DFT results

Task: estimate the HSE06+D3(BJ) result for tetragonal indium bismuthide (space group P4/nmm).
Answer: cell volume per atom 28 Å³/atom
In the lab, it shows a volume of 29.88 Å³/atom (diffraction).

Task: estimate the PET-MAD-S 1.6+D3(BJ) (machine-learned potential) result for monoclinic ordered Cd$_{0.5}$Hg$_{0.5}$Se (space group Cm) (+0.75% biaxial strain in the (001) plane).
Answer: cell volume per atom 29 Å³/atom

Task: estimate the SCAN+rVV10 result for cubic Sc$_{5}$AgSe$_{8}$ (space group F$\bar{4}$3m).
Answer: E$_{f}$ -1.7 eV atom⁻¹

Task: estimate the r²SCAN result for cubic MgRh$_{2}$Ga (space group Fm$\bar{3}$m).
Answer: resistivity ρ at 300 K 3 μΩ·cm

Task: estimate the PBE0 result for tetragonal ordered In$_{0.4}$Al$_{0.6}$P (space group I$\bar{4}$m2).
Answer: computed lowest direct band-gap energy E$_{dir}$ 2.816 eV, isotropic shear modulus μ (Hill approximation) 44.06 GPa, VRH-averaged elastic modulus E 112.3 GPa, elastic modulus C$_{11}$ 150.7 GPa, elastic modulus C$_{12}$ 35.62 GPa and elastic modulus C$_{13}$ 62.79 GPa

Task: estimate the TASK result for trigonal InAl$_{5}$As$_{3}$Sb$_{3}$ (space group P3m1) (-1.5% biaxial strain in the (11-20) plane, other dimensions held).
Answer: computed VBM–CBM gap 1.6 eV

Task: estimate the PET-OMAD-S+D3(BJ) (machine-learned potential) result for 2H-tungsten diselenide (+3.6% shear strain between [11-20] and [1-100]) (remark: without LO-TO splitting).
Answer: highest Γ-point phonon frequency 313 cm⁻¹
When unstrained WSe2 (P63/mmc) is measured, the highest zone-centre phonon is 310 cm⁻¹ (resonant Raman scattering).

Q: What does PBEsol give for trigonal Cs$_{6}$OPo$_{2}$ (space group P$\bar{3}$m1)?
A: The cell volume per atom is 43 Å³/atom.